| crystal | space group | system | functional | remark | result | experiment |
|---|---|---|---|---|---|---|
| InBi2Se4Cl | C2/m, #12 | neutral missing Se atom (v(Se)) (next to 2 Bi and 1 In), 24-atom cell | HSE06 | doubtful | calculated widest gap near the Fermi level 1.247 eV; calculated gap between filled and empty levels 1.247 eV | - |
| Au4Ti | C2/m, #12 | Pb replacing Ti (Pb(Ti)), 1 in 6 | r2SCAN | - | substitution energy 2.01 eV | - |
| ordered In1.5Al1.5NAs2 | P3m1, #156 | neutral missing Al atom (v(Al)) (site 1 of 3), 36-atom cell | PBEsol | - | density of states within about 0.4 eV of the Fermi level 0.239 states/eV per atom | - |
| Cu2MgSiS4 | Pmn21, #31 | Ru replacing Si (Ru(Si)), 1 in 4 | r2SCAN+D3(BJ)-ATM | - | calculated widest gap near the Fermi level 1.073 eV; calculated gap between filled and empty levels 0.810 eV | undoped Cu2MgSiS4 (Pmn21): optical gap 3.2 eV (at an unstated temperature, by diffuse reflectance) |
| LiMn3Pt4Sn4 | P-43m | - | SevenNet-l3i5 (machine-learned potential) | - | transverse speed of sound in a polycrystal 1.447 km/s; elastic Debye temperature 179.4 K | - |
| Cu2Au2Pt3 | P-1, #2 | - | HISS | - | calculated band gap 0.00 eV | - |
| CuNi3Fe2 | P4/mmm, #123 | (110) face, 5.3 Å film | HSE06 | - | work function 4.39 eV | - |
| ordered In0.2Ga0.4Al0.4P | Cm, #8 | - | r2SCAN+SOC | doubtful: it includes the strain energy of another functional's geometry | formation energy -0.57 eV/atom | - |
| TaSe2 | P-6m2 | C substituting for Se (site 1 of 4), 1 in 32 | r2SCAN+D3(BJ) | doubtful: the cells may differ in a second way, such as a distortion that only some of them made, so their differences needn't come from the stated change | lattice constant a 3.449 Å; lattice constant c 25.62 Å; change in volume per atom -0.182 % | - |
| Fe3NbLi4O12 | P2, #3 | - | PBEsol | not the ground state | lattice constant a 4.836 Å; lattice constant b 8.083 Å; lattice constant c 4.848 Å | - |
| Sc3NO3 | P21/m, #11 | - | LC-ωPBE | - | calculated widest gap near the Fermi level 7.638 eV; calculated gap between filled and empty levels 7.638 eV | - |
| YHBrI | P63mc, #186 | - | LDA | - | mean electron effective mass 0.80 m_e | - |
| HfZr5P6 | C2/m | Ti substituting for Zr (site 3 of 3), 1 in 15 | HSE06 | - | substitution energy 0.84 eV | - |
| K2OsBr6 | I4/m | Ru substituting for Os, 1 in 4 | HSE06 | - | net spin moment of the cell 8 μB; largest spin moment on one atom 1.677 μB | - |
| SnInNi6 | P-6m2, #187 | Pd replacing Ni (Pd(Ni)) (site 2 of 2), 1 in 18 | r2SCAN | - | substitution energy -0.25 eV | - |
| beta-Ga2Se3 | Cc, #9 | Ni replacing Ga (Ni(Ga)) (site 2 of 2), 8.33% Ni | LDA | doubtful: the moment doesn't fit the electron count, so bands are partly filled on this k-mesh | net spin moment of the cell 2.796 μB; largest spin moment on one atom 1.225 μB | - |
| Pt3CaSi | I4mm, #107 | (100) face, 6.0 Å film | HSE03 | - | calculated band gap 0.00 eV | - |
| Ti2WCuAl8 | Amm2 | Si substituting for Al (next to 6 Al, 2 Cu, 2 Ti and 2 W), 1 in 24 | r2SCAN | - | density of states within about 0.4 eV of the Fermi level 0.424 states/eV per atom | - |
| TaSc8 | I4/mmm, #139 | (001) face, 9.0 Å film | HSE06 | doubtful: it includes the strain energy of another functional's geometry | surface energy 1.21 J/m2 | - |
| Nb8W | I4/mmm | (110) surface, 20.8 Å film | PBEsol | - | work function 4.61 eV | - |
| AlPt3Ca2Ge4 | P-4m2, #115 | neutral interstitial H atom (H(i)), 30-atom cell, from the pure elements | PBEsol | - | formation energy 0.20 eV | - |
| YbLaO3 | Pnma, #62 | (100) face, 6.0 Å film | r2SCAN | 4f levels left out | calculated smallest direct gap 3.387 eV | - |
| GaRh2BaAs | I4mm, #107 | (100) face, 4.2 Å film | r2SCAN | - | surface energy 1.16 J/m2 | - |
| Fr2ScTlBr6 | Fm-3m | - | r2SCAN | - | calculated widest gap near the Fermi level 3.340 eV; calculated gap between filled and empty levels 3.340 eV | - |
| RhCoNiAl3 | P3m1 | (11-20) surface, 6.1 Å film | PBEsol | - | work function 4.92 eV | - |
| In2Ga2N3As | R3m | Mg substituting for In (4-fold site), 1 in 8 | PBEsol | - | density of states within about 0.4 eV of the Fermi level 0.070 states/eV per atom | - |
| NiNbTa | Fmmm, #69 | (110) face, 8.4 Å film | PET-OMat-S (machine-learned potential) | - | surface energy 2.52 J/m2 | - |
| Sn2Te5 | C2/m, #12 | (100) face, 17.5 Å film | optB86b-vdW | - | electron affinity 4.02 eV | - |
| NiTa2O6 | P42/mnm | (100) surface, 4.7 Å film | HSE12s | - | calculated band gap 4.70 eV | - |
| Al2AgNa3B2S8 | C2, #5 | - | r2SCAN | - | onset of strong absorption (10 per μm) 4.250 eV; reflectance at 589 nm 16.14 %; refractive index at 589 nm 2.343; extinction coefficient at 589 nm 0.000; refractive index at 193 nm 2.617; extinction coefficient at 193 nm 1.629 | - |
| Al6AgNiRu2 | Amm2, #38 | neutral missing Ru atom (v(Ru)) (next to 9 Al, 1 Ni and 4 Ru), 30-atom cell, from the pure elements | PET-OMat-S (machine-learned potential) | - | formation energy 1.96 eV | - |
| Mo3VTa2 | P4/mmm, #123 | - | PBEsol | - | formation energy -0.14 eV/atom | - |